Simulation summary

GGA-PBEsol gives NiPtZn6 (space group P4/mmm) (1 + 1 superlattice) a mean atomic volume of 13.2 Å³/atom.
GGA-PBEsol predicts that Zr2CN (space group Pmmm) (superlattice period 3 + 3) has a mean atomic volume of 12.3 Å³/atom.
In experiments on VTe2 (C2/m), the volume is 24.47 Å³/atom (diffraction). rVV10 gives VTe2 (space group P-3m1) a mean atomic volume of 26.6 Å³/atom.
PBEsol+D3(BJ) gives K2Ga2O2TeS (space group Pmm2) (superlattice period 1 + 1) a mean atomic volume of 22.2 Å³/atom.
r²SCAN gives YbPtPb2 (space group P4/mmm) a mean atomic volume of 23.2 Å³/atom.
r²SCAN predicts that Ti6NiPt (space group F4132) (2 + 2 superlattice) has a mean atomic volume of 15.4 Å³/atom.
r2SCAN+D3(BJ) predicts that laitakarite (Bi4Se2S) has a mean atomic volume of 29.9 Å³/atom.
SevenNet-l3i5 (machine-learned potential) gives ZnCdS2 (space group P4/mmm) (superlattice period 3 + 3) a mean atomic volume of 18.9 Å³/atom.